Calculated properties

Within DFT (PBEsol), cubic Pb₃V (space group Pm-3n, cubic) is found to have a N(E) within ~0.2 eV of EF of 0.861 states/eV per atom, a spin polarization near the Fermi level of 25.10 % and a maximum local spin moment of 2.507 μB.

trigonal BaSb₂O₆ (barium antimonate) (space group P-31m, trigonal) (+0.8% (0001) biaxial strain) was studied in DFT (PBEsol), where its a-axis lattice constant equals 5.390 Å, its unit-cell edge length c equals 5.731 Å, its calculated density equals 5.491 g/cm^3, its average distance from each atom to its closest neighbor equals 2.096 Å, its shortest O–X distance (X in the first shell) equals 2.019 Å and its distance from O to its farthest first-shell neighbor equals 2.019 Å. In the lab, unstrained BaSb2O6 (P-31m) shows a = 5.304, c = 5.76 Å (294 K, diffraction).

Within DFT (PBEsol), hexagonal ordered Hf₀.₅Zr₀.₅N (space group P-6m2, hexagonal) (+2.25% (10-10) biaxial strain) is found to have a unit-cell edge length c of 5.534 Å, a calculated density of 10.35 g/cm^3, an average distance from each atom to its closest neighbor of 2.250 Å, a shortest Hf–X distance (X in the first shell) of 2.242 Å, a distance from Hf to its farthest first-shell neighbor of 2.290 Å and a (10-10) out-of-plane strain of -1.214 %.

Within HSE06@PBE, GaNbO4 (space group Pmc21) (+2.25% shear strain between [100] and [010]) is found to have a computed lowest direct band-gap energy E_dir of 4.362 eV.

Within DFT (PBE), orthorhombic BFe₇Ga₅Si₂ (space group Pmma, orthorhombic) is found to have a computed band gap on the k-point mesh, which may exceed the true gap (0 if below 0.1 eV) of 0.00 eV.

Within DFT (PBE), rhombohedral ordered NaTa₀.₅Nb₀.₅O₃ (space group R3, rhombohedral) (biaxially strained by +2% in the (0001) plane, cell otherwise fixed) (remark: doubtful) is found to have an orientationally averaged effective hole mass (harmonic average) of 2.999 mₑ.

rhombohedral ordered In₀.₅Al₀.₅P (space group R3m, rhombohedral) (-1.2% uniaxial deformation along [11-20]) was studied in r2SCAN+rVV10, where its electron band mass equals 0.36 mₑ.

orthorhombic AuN₃Si₂ (space group Cmc2₁, orthorhombic) was studied in HSE06@PBE, where its computed lowest direct band-gap energy E_dir equals 2.870 eV.

Within PBE+D3(BJ), tetragonal ordered Mg₀.₅Hg₀.₅I₂ (space group P-4m2, tetragonal) (+0.75% (001) biaxial strain) (remark: without LO-TO splitting) is found to have a highest phonon wavenumber at q = 0 (without LO–TO splitting) of 295 cm^-1.

cubic diamond (carbon) (biaxially strained by +2% in the (001) plane, cell otherwise fixed) was studied in DFT-LDA, where its total energy per atom referenced to zero strain equals 15.95 meV atom⁻¹ and its mean in-plane stress σ∥ (positive = tensile) equals 22.21 GPa.

Within HSE06 hybrid DFT, rhombohedral GaO₆Sc₃ (space group R3, rhombohedral) (+0.5% (0001) biaxial strain) is found to have a computed lowest direct band-gap energy E_dir of 6.239 eV.

Within DFT (PBE), a sheet of Sb2SeTe2 is found to have an a-axis lattice constant of 4.232 Å, an average distance from each atom to its closest neighbor of 2.974 Å and a thickness t measured between outermost atomic centres of 7.282 Å.